compound & space group & system & theory & remark & result & measured \\
\hline
Al8NP7 & P-4m2 & external pressure of 3 GPa & r2SCAN & - & cell length a 7.477 Å; c 5.243 Å; crystallographic density D_x 2.531 g/cc; mean nearest-neighbour distance 2.206 Å; shortest Al nearest-neighbour distance 1.969 Å; distance from Al to its farthest first-shell neighbor 2.359 Å & - \\
TeSe2 & C2 & - & DD-r²SCANH & - & theoretical minimum direct band gap 1.174 eV & - \\
BaSrPF & P4/nmm & - & r²SCAN+D4 & - & formation energy -2.23 eV per atom & - \\
AlGaIn2P4 & P3m1 & external pressure of 6 GPa & PBEsol & - & theoretical band gap E_g 0.85 eV & Al0.25Ga0.25In0.5P (alloy, F-43m) at ambient pressure: band gap 2.25 eV (disordered alloy, at direct-indirect crossover composition) \\
Hf2TiSe6 & R-3 & +3% biaxial strain in the (0001) plane, other dimensions held & rVV10 & without LO-TO splitting & top zone-centre optical mode 208 cm-1 & - \\
CoZrF6 & R-3 & at 3 GPa & r²SCAN+rVV10 & - & theoretical band gap E_g 1.81 eV & - \\
zinc-blende MgSe & F-43m & -1.6% biaxial strain in the (001) plane & vdW-DF-C09 & - & energy difference ΔE with respect to the unstrained lattice 1.975 meV/atom; mean in-plane stress (negative in compression) -0.759 GPa & - \\
Al3PAs2 & Imm2 & ε_biax = +3% in the (001) plane, all other strains zero & r2SCAN & - & energy difference ΔE with respect to the unstrained lattice 21.33 meV/atom; mean in-plane stress (negative in compression) 4.873 GPa & - \\
ZnCs2O2 & I4/mmm & - & PET-OMat-S (machine-learned potential) & - & bulk elastic modulus 20 GPa & - \\
NiCr2 & Fd-3m & - & HSE06 & - & mean density of states in a window of roughly ±0.2 eV centred on E_F 0.727 states/eV per atom & - \\
AlBN2 & P-4m2 & -3% uniaxial strain along [100] & r2SCAN & - & energy difference ΔE with respect to the unstrained lattice 13.66 meV/atom; σ (uniaxial, tension positive) -18.23 GPa & - \\
MgGeN2 & R-3m & - & vdW-DF2 & - & theoretical minimum direct band gap 0.917 eV & MgGeN2 (Pna21): band gap 4.28 eV (film, optical transmittance) \\
HgCdSr4As4 & Cm & - & PBEsol & - & lowest Γ-point phonon frequency excluding acoustic modes (imaginary reported as negative) 50.65 cm-1 & - \\
Pt7Sc & Fm-3m & - & MACE-MPA-0 (machine-learned potential) & - & bulk elastic modulus 215 GPa & - \\
Li4IClBr2 & I-4 & - & PBEsol & - & static k value 5.0 & - \\
SnPb5S2Te4 & Pm & -3.6% biaxial strain parallel to (100) & r2SCAN & - & volume per atom 31.3 Å³/atom & - \\
BiHgNa2 & Cmcm & - & PBEsol & - & crystallographic density D_x 6.778 g/cc; mean nearest-neighbour distance 3.117 Å; cell length a 9.300 Å; b 8.366 Å; c 5.738 Å; ⟨d⟩ from the Hg site to its 4 NNs 2.988 Å & - \\
TaLaBa2Se6 & R-3 & - & r²SCAN+D3(BJ) & - & volume per atom 30.3 Å³/atom & - \\
SnZnF6 & R-3 & ε_biax = +3% in the (0001) plane, all other strains zero & r2SCAN & - & energy difference ΔE with respect to the unstrained lattice 2.738 meV/atom; mean in-plane stress (negative in compression) 0.989 GPa & - \\
ordered Sr0.25Ca0.75O & Pm-3m & - & HSE06 & - & theoretical minimum direct band gap 5.022 eV & - \\
Heusler NbCo2Al & Fm-3m & +4.5% shear strain between [001] and [110] & PET-OMat-S (machine-learned potential) & - & energy difference ΔE with respect to the unstrained lattice 9.029 meV/atom; shear stress 4.833 GPa & - \\
Pt3YP & P4mm & ε_biax = -3% in the (001) plane, all other strains zero & LDA (VWN) & - & theoretical band gap E_g 0.00 eV & - \\
InNb2C & R-3m & - & PBEsol & - & product of resistivity and electron mean free path in the ab plane 13.54 10⁻¹⁶ Ω m²; out-of-plane (c-axis) ρλ product 13.24 10⁻¹⁶ Ω m² & - \\
AgPtZn2 & P4/mmm & - & r²SCAN-L & - & mean density of states in a window of roughly ±0.2 eV centred on E_F 0.235 states/eV per atom & - \\